HSE predicts that Mo2PdSi3 (space group Amm2) has a calculated energy gap of 0.00 eV.

SOGGA predicts that Hg5SSeTe3 (space group R3m) has a volume of 31.2 Å³/atom.

HSE gives TiAl6 (space group C2/m) a heat of formation of -0.11 eV atom⁻¹.

GGA-PBEsol predicts that Cs2Cd2SPo2 (space group C2/m) (+1% uniaxial strain along [001]) has a volume of 38.2 Å³/atom.

vdW-DF-cx predicts that SrCo3AlGa (space group P63/mmc) has a magnetization M of 0.30 μB per atom.

GGA-PBEsol gives In3Ga3Sb2P4 (space group Cm) (remark: doubtful: the gap is so narrow that the bands may be crossed or inverted) a calculated smallest direct gap of 0.015 eV.

r²SCANh gives Cu2MnTiS2Se2 (space group Fmm2) (remark: not the ground state) a largest local spin magnetic moment μ_spin of 4.415 Bohr magnetons.

GGA-PBEsol predicts that InAl4Sb5 (space group R3m) has a compression modulus of 51 GPa.

DFT-LDA predicts that GaAl3PSb3 (space group R3m) has a heat of formation of -0.20 eV atom⁻¹.

PET-OMat-S (machine-learned potential) predicts that MgPbSnS3 (space group P3m1) has an elastic modulus C44 of 40.07 GPa, a Hill-averaged Poisson ratio of 0.287, a longitudinal sound velocity vl (polycrystalline) of 4.250 km/s, a shear sound speed (polycrystalline) of 2.321 km/s and a Debye temperature derived from elastic moduli of 270.1 K.

r²SCAN+D3(BJ) gives N2S3O2 (space group C2/c) (at 4 GPa) a volume of 14.1 Å³/atom.

r²SCAN gives ferroelectric LiNbO3 a volume of 10.6 Å³/atom. In experiments on it, the volume is 10.62 Å³/atom (300 K, diffraction).

rVV10 predicts that HfTeSe (space group C2/m) (-1.5% biaxial strain in the (100) plane) has a volume of 28.2 Å³/atom.

GGA-PBEsol predicts that PbTi2SnO6 (space group Amm2) (+3.6% biaxial strain in (001), no Poisson relaxation) has a total energy per atom referenced to zero strain of 29.21 meV/atom and a mean in-plane stress (negative in compression) of 9.064 GPa.

HSE gives Ba2HfSe4 (space group I4/mmm) (+0.5% equibiaxial strain in (001)) a length of lattice vector a of 5.192 Å, a unit cell dimension c of 16.32 Å, a crystallographic density Dx of 5.805 g cm⁻³, an average nearest-neighbor distance ⟨dNN⟩ of 2.787 Å, a shortest Se–neighbor distance in the first coordination shell of 2.596 Å and a distance from Se to its farthest first-shell neighbor of 2.675 Å.

HSE predicts that AgCu2PS4 (space group Pmn2_1) (-0.8% equibiaxial strain in (001)) has a calculated energy gap of 2.43 eV.

MACE-MPA-0 (machine-learned potential) predicts that La2RuGaSb (space group P4/mmm) has a compression modulus of 62 GPa.

mBEEF predicts that CdPb3S3Se (space group Pmmm) (remark: doubtful: the gap is so narrow that the bands may be inverted) has an electron effective mass m* of 0.28 m0.

vdW-DF-C09 gives W4S6TeSe (space group Cm) a heat of formation of -0.96 eV atom⁻¹.

SCAN+rVV10 predicts that NaBO2 (space group I-42d) has an electron effective mass m* of 0.55 m0.

GGA-PBEsol predicts that Cd5SSe3Te (space group R3m) (-2.4% uniaxial deformation along [11-20]) (remark: without LO-TO splitting) has a maximum zone-center phonon frequency (no LO-TO splitting) of 276 cm^-1.

HISS gives GeSi3 (space group P2/m) (-1% biaxial strain in the (010) plane) a calculated smallest direct gap of 0.964 eV, a total energy per atom referenced to zero strain of 3.055 meV/atom and a mean in-plane stress (negative in compression) of -2.423 GPa.

GGA-PBEsol predicts that SrAg2Se2 (space group R-3m) (remark: without LO-TO splitting) has a maximum zone-center phonon frequency (no LO-TO splitting) of 150 cm^-1.

GGA-PBEsol gives YTl2InCl6 (space group R3) a heat of formation of -1.50 eV atom⁻¹.